- intermetallic Ni<sub>3</sub>Cu [P-6m2, hexagonal]: DFT-PBE total magnetic moment per atom 0.42 Bohr magnetons per atom
- intermetallic Mn<sub>9</sub>InGa<sub>2</sub> [P-62m, hexagonal], (0001) biaxial strain, ε = -1%: PET-OMat-S (machine-learned potential) V/N 12.5 Å³ per atom
- NbSn2 [Fddd], +1% uniaxial strain along [010]: DFT (LDA) length of lattice vector a 5.581 angstrom, cell length b 9.829 angstrom, c-axis length 18.85 angstrom, calculated density 8.486 g/cm³, average nearest-neighbour interatomic distance 2.854 angstrom, shortest Nb–neighbor distance in the first coordination shell 2.826 angstrom; vs lab value: NbSn2 (Fddd): a = 5.648, b = 9.86, c = 19.127 Å (diffraction, on the paper's own axes); unstrained NbSn2 (Fddd): density 8.08 g/cm³
- Lu2Sc2Si3 [P-6m2]: WC mean density of states in a window of roughly ±0.2 eV centred on E<sub>F</sub> 0.722 states/eV per atom